At the MACE-MPA-0 (machine-learned potential) level, FePtRuV (space group Pmmm) (remark: without LO-TO splitting) shows a highest Γ-point phonon frequency of 199 cm-1.

According to PBEsol+DMFT, AgBaCuO4Sr (space group Pmmm) (applied [100]–[001] shear of +2.4%) has a largest local d moment surviving at long times in the paramagnet of 0.016 μB, a maximum short-time (τ = 0) d-shell moment of 0.391 μB and a mass enhancement factor of 1.004.

At the r2SCAN level, InGa3Al4N8 (space group P3m1) (at 6 GPa) shows a hole effective mass (harmonic mean over directions) of 0.830 m₀.

According to SevenNet-l3i5 (machine-learned potential), NiSn2U2Zn (space group P-6m2) (+2% biaxial strain parallel to (0001)) has an energy difference ΔE with respect to the unstrained lattice of 9.919 meV/atom and a mean in-plane stress (negative in compression) of 3.933 GPa.

According to LDA, CMn2NiZn (space group P4/mmm) (parallel spin configuration) has a volume per atom of 10.4 Å3/atom.

At the r2SCAN level, Pt3RuSi4Zr2 (space group P-4m2) (under 15 GPa) shows a lattice parameter a of 3.829 Å, a unit cell dimension c of 10.23 Å, a mass density of 10.87 g/cm³ and an average nearest-neighbor distance ⟨dNN⟩ of 2.443 Å.

According to r2SCAN, Cd3GeO4 (space group P1) (on the lattice of Hg3GeO4) has a computed direct band gap of 1.984 eV.

According to r2SCAN, Pd5Ti3 (space group P4/mmm) has a C33 of 271.6 GPa, a C44 of 62.33 GPa and a polycrystalline Poisson's ratio ν (Hill average) of 0.376.

According to HSE03, GeSiTa (space group P3112) (-1.6% [0001] uniaxial strain) has a volume per atom of 15.0 Å3/atom.

As measured, P (Cmce) has a volume of 19.03 Å³/atom (293 K, diffraction). According to rVV10, P (space group P2/m) has a volume per atom of 20.9 Å3/atom.

According to PBEsol+DMFT, CrTa2 (space group I4/mmm) (-0.5% [110] uniaxial strain) has a computed band-gap energy of 0.00 eV.

At the SCAN level, Au2Cd2ScY (space group P4/mmm) (biaxially strained by +3% in the (110) plane, cell otherwise fixed) shows a N(E) within ~0.2 eV of EF of 0.464 states/eV per atom.

According to PBEsol, AlIn5N4P2 (space group P3m1) (-2% [11-20] uniaxial strain) has a volume per atom of 17.3 Å3/atom.

At the LDA+U level, Li8O8SnZr (space group Amm2) shows a volume per atom of 10.3 Å3/atom.

According to r2SCAN+rVV10, Al4Rh2Ru (space group R3m) (remark: doubtful: the average over energy may be far from the value at the Fermi level itself, and can even change the other way) has a N(E) within ~0.2 eV of EF of 0.579 states/eV per atom.

At the MACE-MPA-0 (machine-learned potential) level, TiCoPtAl (space group F-43m) shows an enthalpy of formation of -0.76 eV/atom.

At the AM05 level, Nb4Mo3Ru (space group Pmmm) (remark: doubtful: it includes the strain energy of another functional's geometry) shows an enthalpy of formation of -0.18 eV/atom.

At the SCAN level, Co2NiAl (space group Fm-3m) (-1.6% uniaxial strain along [111]) (remark: doubtful) shows a volume per atom of 10.8 Å3/atom.

According to r2SCAN+D4, Al4As2GaSb3 (space group I-4m2) (-1% biaxial strain parallel to (001)) (remark: doubtful) has a conduction-band effective mass of 0.20 m₀.

At the HSEsol level, Mn2Co3NiAu2N (space group Fmm2) (-0.75% biaxial strain in the (001) plane) shows a computed band-gap energy of 0.00 eV.

In experiments on C18H12 (C2/c) at ambient pressure, the volume is 9.49 Å³/atom (125 K, diffraction). At the PET-OMAD-S+D3(BJ) (machine-learned potential) level, C18H12 (space group C2/c) (at 1 GPa) shows a volume per atom of 8.3 Å3/atom.

At the PET-MAD-S 1.6 (machine-learned potential) level, MgS4V2 (space group Imm2) (under 4 GPa) shows a Hill shear modulus of 56.30 GPa, a Hill-averaged Young's modulus of 143.9 GPa, a polycrystalline Poisson's ratio ν (Hill average) of 0.278, an isotropic aggregate VP of 6.984 km/s, a shear sound speed (polycrystalline) of 3.874 km/s and a Debye temperature derived from elastic moduli of 508.9 K.

At the vdW-DF2 level, La2LiMgRu2Si4 (space group C222) (+1.5% biaxial strain parallel to (001)) shows a volume per atom of 20.1 Å3/atom.

According to LDA, beta-F2Kr (under 1 GPa) has a computed direct band gap of 3.160 eV.